Computed values

compound	symmetry	case	functional	remark	result	expt.
Ge2S5SbSc	P3m1, No. 156	2D sheet, 1-layer-thick film	LDA	doubtful	ionization energy 6.56 eV	-
ordered HfSe1.5S0.5	-	2D sheet	vdW-DF-cx	doubtful: it includes the strain energy of another functional's geometry	mixing energy relative to isostructural HfS2 and HfSe2 sheets 1.357 meV per atom	-
ordered CaW0.5Mo0.5O4	I-4, No. 82	-	RPBE	doubtful	orientationally averaged effective hole mass (harmonic average) 2.312 m0	-
ordered Zr0.4Ti0.6N	R-3m, No. 166	-	PBEsol	-	average DOS within approximately ±0.4 eV of the Fermi level 0.378 states/eV per atom	-
Ge-III	-	neutral interstitial Cu, vs. pure elements, 24 atoms/cell	PET-OMat-S (machine-learned potential)	-	formation enthalpy 0.53 eV	-
OTi3	P-31c, No. 163	O-site F (site 1 of 2), substituted fraction x = 1/12	r²SCAN	-	calculated energy of the lowest unoccupied state relative to the highest occupied state 0.000 eV	-
F6Rb2Si	Fm-3m, No. 225	(1 1 0) surface plane, 6.1 Å thick film	r²SCAN	-	conduction band minimum below the vacuum level 0.79 eV	-
CNb2P	P6_3/mmc, No. 194	-	r²SCAN	-	lattice parameter a 3.307 angstrom; lattice parameter c 11.52 angstrom	a = 3.28, c = 11.5 Å (powder)